Task: estimate the GGA-PBEsol result for rocksalt zirconium nitride.
Answer: N(E) within ~0.2 eV of E_F 0.329 states/eV per atom, average band velocity magnitude at E_F 10.30 10⁵ m/s, Voigt–Reuss–Hill shear modulus 159.6 GPa, E_Hill 400.0 GPa, elastic stiffness c11 589.2 GPa and elastic stiffness c12 110.5 GPa
When it is measured, the shear modulus is 160 GPa, the Young's modulus is 392 GPa (polycrystal, sound velocity), the C11 is 471 GPa (295 K, neutron scattering) and the C12 is 88 GPa (295 K, neutron scattering).

Q: What does r²SCAN give for NiAu2Cu (space group C2/m) (at 3 GPa) (remark: doubtful)?
A: The N(E) within ~0.2 eV of E_F is 0.527 states/eV per atom.